D1a WNi4, -1.5% biaxial strain in the (110) plane / PET-OMAD-S (machine-learned potential) / atomic volume 11.1 Å³ per atom; vs experiment: unstrained WNi4 (I4/m): volume 11.67 Å³/atom (diffraction)
SnHfS3Te (P3m1, No. 156), on the lattice of SnPtS3Te / r²SCAN-L / near-Fermi-level density of states (DOS, window half-width ≈ 0.2 eV) 0.249 states/eV per atom
Pb6SiO8 (F-43m, No. 216) / GGA-PBEsol / atomic volume 19.7 Å³ per atom
Cu2HgSiS2Se2 (Fmm2, No. 42) / r²SCAN (remark: without LO-TO splitting) / ω_max(Γ) 467 1/cm
C16H4F6P2S2 (P-1, No. 2) / rVV10 / directional harmonic mean hole mass ⟨1/mh*⟩⁻¹ 2.539 m_e
ordered TaTe0.25S1.75 (R3m, No. 160) / r²SCAN+rVV10 / mass per unit volume 7.067 g cm⁻³ / average nearest-neighbor distance 2.495 Å / a-axis lattice constant 6.749 Å / length of lattice vector c 19.22 Å / avg. NN distance at the Ta site (6 neighbors) 2.514 Å
CdGa4As4Se (R3m, No. 160), +3% uniaxial strain along [11-20], other dimensions held / GGA-PBEsol (remark: doubtful: the gap is so narrow that the bands may be crossed or inverted) / theoretical direct gap Eg,dir 0.079 eV
Hf4SnSe6Te4 (P3m1, No. 156) / r²SCAN+rVV10 / E_f -1.11 eV atom⁻¹